DFT results

Task: estimate the DFT (PBEsol) result for Ni₆AgBi (P4/mmm) (remark: doubtful).
Answer: magnetic moment 0.15 μB per atom

Q: What does hybrid DFT (HSE06) give for the (101) surface of CoNi4Cu (P4/mmm) (9.6 Å film) (remark: doubtful: the cells may be in different spin or electronic states, so their differences needn't come from the stated change)?
A: The magnetic moment is 0.89 μB per atom.

Task: estimate the DFT (LDA) result for a (10-10) film of Mn₂AlO₆ (thickness: approx. 8 Å, indexing: ordered cell).
Answer: magnetic moment 0.56 μB per atom

Q: What does r2SCAN+rVV10 give for Ni₂P₂O₇ (110) (C2/m) (film 14.9 angstroms in thickness) (remark: not the ground state)?
A: The magnetic moment is 0.36 μB per atom.

Task: estimate the HSEsol result for Hf₂CrN₃ (001) (Immm) (film 13.8 angstroms in thickness).
Answer: magnetic moment 0.53 μB per atom

Task: estimate the hybrid DFT (HSE06) result for FeNi₂ (P-62m) (remark: doubtful: the cells may be in different spin or electronic states, so their differences needn't come from the stated change).
Answer: magnetic moment 1.49 μB per atom
In the lab, FeNi2 (alloy, Fm-3m) shows a saturation moment per atom of 1.444 μB (2 K, SQUID).

Q: What does DFT (r2SCAN) give for CoPd₄Al₅ (110) (P4/mmm) (film 8.5 angstroms in thickness)?
A: The magnetic moment is 0.09 μB per atom.

Q: What does hybrid DFT (HSE06) give for Ru2Ni3Pt5Pd2 (Imm2)?
A: The magnetic moment is 0.77 μB per atom.

Task: estimate the HSE12s result for FePd₂Au (P4/mmm).
Answer: magnetic moment 0.95 μB per atom

Task: estimate the optB88-vdW result for CsScMnBr₆ (11-20) (P312) (film 13.6 angstroms in thickness).
Answer: magnetic moment 0.56 μB per atom

Q: What does HISS give for TlMnSbI₆ (11-20) (P312) (film 15.0 angstroms in thickness)?
A: The magnetic moment is 0.56 μB per atom.

Q: What does TASK give for Ba2CoB2O6 (C2/m) (remark: not the ground state)?
A: The magnetic moment is 0.27 μB per atom.

Task: estimate the r2SCAN+D3(BJ) result for V₂Sn₂S₃Se₅ (Cm).
Answer: magnetic moment 0.17 μB per atom

Task: estimate the TM result for MnFe₃ (0001) (P6₃/mmc) (film 3.9 angstroms in thickness).
Answer: magnetic moment 3.14 μB per atom

Q: What does hybrid DFT (HSE06) give for the (110) surface of NbCoNiAl (F-43m) (10.4 Å film)?
A: The magnetic moment is 0.50 μB per atom.

Task: estimate the r2SCAN+rVV10 result for CoAlF₆ (10-10) (R-3) (film 7.2 angstroms in thickness).
Answer: magnetic moment 0.50 μB per atom

Q: What does HSE12s give for CoCrO₄ (Cmcm)?
A: The magnetic moment is 0.50 μB per atom.

Q: What does DFT (r2SCAN) give for SrMn₂F₆ (10-11) (P-31m) (film 14.0 angstroms in thickness)?
A: The magnetic moment is 1.11 μB per atom.

Q: What does DFT (r2SCAN) give for TaFe₄Cd (F-43m)?
A: The magnetic moment is 1.21 μB per atom.

Q: What does hybrid DFT (HSE06) give for NpTe (110) (Fm-3m) (film 8.6 angstroms in thickness)?
A: The magnetic moment is 2.27 μB per atom.

Q: What does hybrid DFT (HSE06) give for EuCoO₃ perovskite (100) (film 10.6 angstroms in thickness)?
A: The magnetic moment is 1.40 μB per atom.

Task: estimate the DFT (r2SCAN) result for Co₈Ga (001) (I4/mmm) (film 7.0 angstroms in thickness).
Answer: magnetic moment 1.60 μB per atom

Task: estimate the DFT (PBEsol) result for La₃Mn₂N₅ (Immm) (remark: not the ground state).
Answer: magnetic moment 0.39 μB per atom

Task: estimate the WC result for Fe₃In (10-10) (P6₃/mmc) (film 9.3 angstroms in thickness).
Answer: magnetic moment 1.77 μB per atom

Task: estimate the HISS result for Hf₂Mn₃Ge (P6₃/mmc).
Answer: magnetic moment 1.37 μB per atom

Task: estimate the DFT (r2SCAN) result for a (100) film of Fe₄Ni₅ (slab thickness ca. 11 Å, Miller indices {110} referred to the underlying cubic lattice).
Answer: magnetic moment 1.69 μB per atom

Task: estimate the PBEsol+SOC result for NpOs₂Si₂ (100) (I4/mmm) (film 4.1 angstroms in thickness).
Answer: magnetic moment 0.36 μB per atom

Task: estimate the DFT (r2SCAN) result for MnRuIrGe (110) (F-43m) (film 4.2 angstroms in thickness) (remark: doubtful).
Answer: magnetic moment 0.78 μB per atom

Q: What does DFT (r2SCAN) give for the (001) surface of Ru2Co3 (Immm) (12.6 Å film)?
A: The magnetic moment is 1.56 μB per atom.

Task: estimate the DFT (r2SCAN) result for a (100) film of Ca₂CuFeO₃S (approx. thickness 8 Å, Mn instead of the outermost Fe).
Answer: magnetic moment 0.56 μB per atom

Task: estimate the DFT (LDA) result for HfZrCrMn₃ (R3m).
Answer: magnetic moment 0.24 μB per atom

Task: estimate the r2SCAN-L result for Rb2CrCl4 (I4/mmm).
Answer: magnetic moment 0.57 μB per atom